DFT (r2SCAN) gives HfTaN3 [I4/m] (no spin) a V/N of 14 A^3/atom. the study of doping limits (r2SCAN+rVV10, against HSE06's band edges) gives Si6Se [Cmcm] a p-type Fermi-level pinning energy above the valence-band maximum of -1.13 eV and an n-type doping limit (E_CBM − E_F) of -0.95 eV. DFT (r2SCAN) predicts that ScCa2O3 [Immm] has a shear modulus G of 96 GPa and an E-modulus of 234 GPa. r2SCAN+rVV10 gives MoTiN4H2 [Pm] a ΔH_f of -0.6 eV atom⁻¹. DFT (r2SCAN) gives SnInRh [Fmmm] a net magnetization of 0.0 μ_B/atom. DFT (r2SCAN) gives the (101) facet of Nb8O [Fmmm] a surface energy per unit area of 2.4 J m⁻². r2SCAN+U gives the (101) surface of CuMg6Ni11O18 [P-1] a surface energy per unit area of 1.5 J m⁻². HSE06+D3 gives TcMo17S36 [Amm2] a calculated band gap of 0.6 eV. DFT (r2SCAN) predicts that In2Pt2YLi3 [R3m] has a V/N of 18 A^3/atom. DFT (r2SCAN) gives Cu2SiTe2Se [Cmc21] a ΔH_f of -0.2 eV atom⁻¹. DFT (r2SCAN) predicts that the (010) facet of Cu2GeSeS2 [Imm2] has a workfunction of 4.6 eV. DFT (r2SCAN) predicts that Sc2SbAs [P4/nmm] has a bulk elastic modulus of 78 GPa. r2SCAN+U predicts that WAlO4 [P21/c] has a V/N of 10 A^3/atom. In experiments on WAlO4 (C2/m), the volume is 9.78 Å³/atom (diffraction). DFT-PBEsol predicts that the (100) surface of Ti3CuAu2 [Pmma] has a surface energy per unit area of 1.9 J m⁻². DFT (r2SCAN) predicts that the (101) facet of PdZn2O3 [P42/mmc] has a surface energy per unit area of 1.2 J m⁻². HSE06 with spin-orbit coupling where it matters, at 300 K gives Mg4ZrN4 [P-1] a HSE06 density-of-states hole mass m_dh of 4.09 m_e. LAK gives MgZnP4 [P41] a ΔH_f of -0.4 eV atom⁻¹. DFT (r2SCAN) gives TaRuO5 [P2/m] a shear modulus G of 102 GPa and an E-modulus of 260 GPa. DFT (r2SCAN) predicts that TaTi2O2N [P3121] has a ΔH_f of -2.3 eV atom⁻¹. DFT (r2SCAN) gives Mo5InB5 [Cmcm] a net magnetization of 0.0 μ_B/atom. DFT (r2SCAN) predicts that Ta5HfN10 [Amm2] has a net magnetization of 0.0 μ_B/atom. DFT (r2SCAN) predicts that Hf3Ta3Sn2C4 [P-3m1] has a density of 12.78 g/cm³, a formation energy with respect to competing phases of 61 meV per atom, a cohesion energy of 7.38 eV atom⁻¹ and an electronic density of states at the Fermi level N(E_F) of 0.43 per eV per atom. r2SCAN+D4 predicts that the (001) surface of Pa3GeSe2 [Immm] has a surface energy per unit area of 1.2 J m⁻². DD-RSH-CAM with spin-orbit coupling predicts that SrZrO3 [Pnma] has a calculated E_g^dir − E_g (DD-RSH-CAM) of 0.05 eV. DFT (r2SCAN) gives the (0001) facet of Co5Ge [P-3m1] a workfunction of 4.7 eV. r2SCAN+rVV10 predicts that SnInSbTe [R3m] has a shear modulus G of 22 GPa and an E-modulus of 58 GPa. DFT (r2SCAN) predicts that Na2RuO3 [C2/c] has a V/N of 11 A^3/atom. Experiment gives it a volume of 11.30 Å³/atom (diffraction). DFT (r2SCAN) gives Ti3TaOs5Ge [P21/m] a V/N of 15 A^3/atom. DFT (r2SCAN) predicts that TiMn [Pm-3m] has a ΔH_f of -0.1 eV atom⁻¹. DFT (r2SCAN) predicts that the (2-1-12) facet of Sc6K2Se6S3 [P-31m] has a workfunction of 3.5 eV. r2SCAN+rVV10 gives Ta2Te3 [C2/m] a net magnetization of 0.0 μ_B/atom. r2SCAN+DMFT at 600 K with a fixed double counting gives L12 Ir3Hf (double counting: fixed, kelvin: 600, wavelength: 633) an E_g from paramagnetic DMFT optics of 0.0 eV and a R(633 nm) from DMFT of 56 %.